* rock-salt AgCl, initial structure: rock salt: DFT-PBEsol bulk modulus 57 GPa; vs observed: bulk modulus 44.1 GPa (298 K, adiabatic)
* 2H-SnS2 (P-3m1), at 1.5 GPa: HSE06@PBE theoretical direct band gap 2.446 eV; vs observed: SnS2 (P-3m1) at ambient pressure: smallest direct gap 2.88 eV (optical measurement)
* TiSiC2 (R3m), (0001) in-plane biaxial strain of +1.5%, no out-of-plane cell relaxation: HSEsol theoretical energy band gap 2.06 eV
* calcite LuBO3 (R-3c): DFT-PBEsol density ρ 6.908 g cm⁻³, average nearest-neighbor distance 1.553 Å, a-axis length 4.921 Å, c 16.08 Å, avg. NN distance at the Lu site (6 neighbors) 2.230 Å; vs observed: a = 4.914, c = 16.21 Å (powder diffraction); LuBO3 (phase not stated): density 6.9 g/cm³
* Li8SeS3 (Pm-3m): DFT-PBE G_Hill 30.85 GPa, E_Hill 73.15 GPa, maximum phonon frequency at Γ (simulation cell) 498.7 cm⁻¹, mixing enthalpy with respect to Fm-3m Li2S and Fm-3m Li2Se 5.286 meV atom⁻¹, Poisson's ratio (Voigt–Reuss–Hill average) 0.186, vL (polycrystal) 6.362 km/s
* VRuSi (F-43m): PET-OMAD-S (machine-learned potential) (remark: without LO-TO splitting) highest Γ-point phonon frequency 307 cm⁻¹
* antifluorite Na2Se (Fm-3m), P = 2 GPa: DFT (LDA) average electron effective mass 0.22 m_0
* ZnO, +1.5% [0001] uniaxial strain: Tersoff (force field) strain energy Es 1.236 meV atom⁻¹, σ (uniaxial, tension positive) 2.290 GPa
* hcp Hf: DFT (LDA) electronic density of states near the Fermi level (within about 0.4 eV) 0.896 states/eV per atom
* β1-Cu3Al (Fm-3m): AM05 electronic density of states near the Fermi level (within about 0.2 eV) 0.264 states/eV per atom, Fermi-surface average of vF 11.87 10⁵ m/s
* ZrSiC2 (R3m), P = 10 GPa: mBJ theoretical direct band gap 1.505 eV
* SnIn3 (I4/mmm): r2SCAN+rVV10 (remark: doubtful: the k-mesh, or the interpolation on it, may be too coarse) electronic density of states near the Fermi level (within about 0.4 eV) 0.438 states/eV per atom
* BeCdSSe (P3m1): DFT-PBEsol average electron effective mass 0.18 m_0
* WIr2Ag (P4/mmm): DFT (r2SCAN) electronic density of states near the Fermi level (within about 0.2 eV) 0.735 states/eV per atom, Fermi-surface average of vF 5.530 10⁵ m/s, G_Hill 99.47 GPa, E_Hill 261.0 GPa, C11 432.2 GPa, C12 123.9 GPa
* NaCl-type BaS, ε_biax = -1% in the (001) plane: DFT (r2SCAN) harmonic average of the effective mass of holes over crystal directions 0.617 m_0, strain energy Es 2.565 meV atom⁻¹, half-trace of the in-plane stress tensor (compression negative) -1.168 GPa
* Ta3Ru2W (P4/mmm): DFT (r2SCAN) theoretical energy band gap 0.00 eV
* InP: Vashishta (force field) (remark: without LO-TO splitting) highest Γ-point phonon frequency 320 cm⁻¹; vs observed: highest zone-centre phonon 306.9 cm⁻¹ (zinc blende (B3), confocal micro-Raman)
* Al2AsP (P-4m2), periodic 3/3 multilayer: GFN1-xTB (tight binding) mean atomic volume 21.5 Å3/atom
* 3R-InAgO2: SCAN mean atomic volume 14.7 Å3/atom; vs observed: volume 14.63 Å³/atom (diffraction)
* D022 Al3V (I4/mmm): DFT (r2SCAN) mean atomic volume 14.4 Å3/atom
* KO3Br (R3m), ε_biax = +3.6% in the (0001) plane: DFT (r2SCAN) mean atomic volume 17.2 Å3/atom; vs observed: unstrained KO3Br (R3m): volume 16.95 Å³/atom (diffraction)
* Ga2Ni (P-3m1): DFT (r2SCAN) (remark: without LO-TO splitting) highest Γ-point phonon frequency 244 cm⁻¹
* Al2AsSb (P-4m2), P = 4 GPa: DFT-PBEsol lowest optical-branch frequency at the BZ center (negative for an imaginary mode) 61.10 cm⁻¹, lattice thermal conductivity (κxx + κyy + κzz)/3 at 300 K 30.44 W m-1 K-1, κ_lat ⊥ c at 300 K 31.97 W m-1 K-1, κL,c(300 K) 27.39 W m-1 K-1, average lattice thermal conductivity of the isotopically pure crystal at 300 K 30.88 W m-1 K-1
* LaSF (P4/nmm), +3% biaxial strain in the (001) plane: DFT-PBEsol lowest optical-branch frequency at the BZ center (negative for an imaginary mode) 87.91 cm⁻¹, lattice thermal conductivity (κxx + κyy + κzz)/3 at 300 K 3.232 W m-1 K-1, κ_lat ⊥ c at 300 K 3.198 W m-1 K-1, κL,c(300 K) 3.301 W m-1 K-1, average lattice thermal conductivity of the isotopically pure crystal at 300 K 3.235 W m-1 K-1